Bi<sub>2</sub>InSbTe<sub>6</sub>, two-dimensional crystal | PBE | a 4.367 angstrom | length of lattice vector b 7.537 angstrom | vertical distance between the top and bottom atoms 7.462 angstrom
TaMoSe<sub>4</sub> (C2/m, No. 12), two-dimensional crystal, thickness 1 layer | optB88-vdW | work function φ 5.56 eV
Sc<sub>5</sub>Al<sub>3</sub>N<sub>8</sub> (Cmm2, No. 35), neutral vacancy on the Sc sublattice (V<sub>Sc</sub>) (site 3 of 4), 32-site supercell | PBEsol | largest on-site spin moment 0.117 μB
PbCdSeTe (R3m, No. 160), Se-site P (P<sub>Se</sub>), 1-in-7 replacement | MACE-MPA-0 (machine-learned potential) | substitution energy 1.56 eV
Ga<sub>2</sub>Al<sub>3</sub>P<sub>2</sub>As<sub>3</sub> (Cm, No. 8) | GFN1-xTB (tight binding) | average volume per atom 22.1 Å3/atom
(0001)-oriented GaInO<sub>3</sub> surface (R-3, No. 148), 14.1 Å slab | PBEsol | average nearest-neighbor distance ⟨d<sub>NN</sub>⟩ 1.986 angstrom | z<sub>max</sub> − z<sub>min</sub> of the slab's atomic positions 12.02 angstrom | shortest interatomic contact 1.918 angstrom
SnPtTeSSe2, neutral Sn-on-Te antisite in a sheet, 36-atom cell, from the pure elements | PET-OMat-S (machine-learned potential) | formation enthalpy 0.79 eV
ScBiSb<sub>2</sub>Se<sub>3</sub>Te<sub>3</sub>, Sb-site Sn (Sn<sub>Sb</sub>) (next to 2 Se and 4 Te) in a sheet, 1-in-4 replacement | PBE (remark: doubtful) | work function φ 5.45 eV
β-PbO (Pbcm), sheet, 2 layers | HSE03 | calculated smallest valence-to-conduction band gap at the same k-point 3.405 eV; vs observed: bulk PbO (P4/nmm): smallest direct gap 2.84 eV (300 K, optical absorption)
Co<sub>6</sub>NiPdSi<sub>8</sub> (R3, No. 146) | PBEsol | density of electronic states g(E) within roughly 0.4 eV on either side of the Fermi level 0.354 states/eV per atom | alloy formation enthalpy from the R3 parent compounds Co<sub>3</sub>NiSi<sub>4</sub> and Co<sub>3</sub>PdSi<sub>4</sub> 1.360 meV per atom
platinum (Pt), slab model of the (111) surface, slab thickness of about 14 Å | WC | density of electronic states g(E) within roughly 0.2 eV on either side of the Fermi level 1.869 states/eV per atom
(0 0 1)-oriented germanium-III surface, slab thickness 5.3 Å, H-passivated | LDA | ionization potential 4.87 eV
Sb2Se3 (Pnma) | r2SCAN0 | calculated smallest valence-to-conduction band gap at the same k-point 1.977 eV; vs observed: smallest direct gap 1.22 eV
α-cristobalite SiO2 (P41212) | PBE+D3(BJ) | formation energy from the elements -2.73 eV/atom; vs observed: formation enthalpy -3.142 eV/atom (α-cristobalite, 298 K)
(0 0 1)-oriented OsSbS surface (P2<sub>1</sub>/c, No. 14), 5.8 Å slab | PBE (remark: doubtful: it includes the strain energy of another functional's geometry) | surface energy γ 1.25 J/m^2
Ge<sub>6</sub>Si (Cm, No. 8), Ge-site Ga (Ga<sub>Ge</sub>) (site 3 of 12), Ga doping level: 4.17% | r2SCAN | calculated width of the largest electronic gap close to E<sub>F</sub> 0.360 eV | calculated highest occupied to lowest unoccupied eigenvalue gap 0.000 eV
InAlPAs (R3m, No. 160), neutral P-on-In antisite (P<sub>In</sub>), 28-site supercell | PBE | calculated width of the largest electronic gap close to E<sub>F</sub> 0.432 eV | calculated highest occupied to lowest unoccupied eigenvalue gap 0.432 eV
(11-20)-oriented wurtzite gallium phosphide surface (P6<sub>3</sub>mc, No. 186), 11.6 Å slab | HSE06@PBE | calculated bandgap 2.18 eV; vs observed: GaP (P63mc): band gap 2.19 eV (nanostructure, film, 10 K, photoluminescence excitation)
(0 1 0)-oriented PdNiSi<sub>2</sub> surface (Pmc2<sub>1</sub>, No. 26), 17.5 Å slab | PBE (remark: doubtful: it includes the strain energy of another functional's geometry) | surface energy γ 1.75 J/m^2
MoSSe (P-6m2, No. 187), S-site As (As<sub>S</sub>), 1-in-8 replacement | PBE+D3(BJ) | a 3.229 angstrom | c-axis length 12.19 angstrom | average distance from the impurity site to the 3 nearest atoms 2.537 angstrom | atomic volume change ΔΩ/Ω<sub>0</sub> -0.480 %
umangite (Cu<sub>3</sub>Se<sub>2</sub>), (1 0 0)-oriented surface, 9.4 Å slab | PBEsol | surface energy γ 1.15 J/m^2
Ga<sub>3</sub>AlO<sub>6</sub> (Cm, No. 8), neutral vacancy on the O sublattice (V<sub>O</sub>) (site 3 of 6), 40-site supercell | HSE06@PBE | calculated width of the largest electronic gap close to E<sub>F</sub> 2.892 eV | calculated highest occupied to lowest unoccupied eigenvalue gap 2.892 eV; vs observed: Al0.5Ga1.5O3 (alloy, monoclinic beta, C2/m): band gap 5.15 eV (film, XPS energy loss onset)
InGaAlP<sub>3</sub> (P3m1, No. 156) | PET-MAD-S 1.6 (machine-learned potential) | C44 36.00 GPa
GeSb<sub>2</sub>SeTe<sub>3</sub> (R3m, No. 160), two-dimensional crystal, 2-layer | LDA | cleaving energy 0.39 J/m^2